Simulation summary

We ran r²SCAN on the (001) surface plane of Na2HgO2 (space group I4/mmm, No. 139) and found that its E_surf is 0.4 J/m².
We ran r2SCAN+D4 on ZnTe (space group P4/nmm) and found that its atomic volume is 28 Å³ per atom. In experiments on ZnTe (F-43m), the volume is 28.08 Å³/atom (diffraction).
We ran r²SCAN on the (131) surface plane of CaAu2Si (space group Cmcm, No. 63) and found that its E_surf is 0.8 J/m².
We ran evGW0 on Mg3In2Cl8 (space group C2/m, No. 12) and found that its calculated electronic band gap is 6.2 eV.